First-principles data

With r2SCAN+D3(BJ), we obtain for cubic antiperovskite Sr3GeO (Pm-3m) a cell volume per atom of 25 Å^3/atom. In the lab, Sr3GeO (Pnma) shows a volume of 25.73 Å³/atom (diffraction).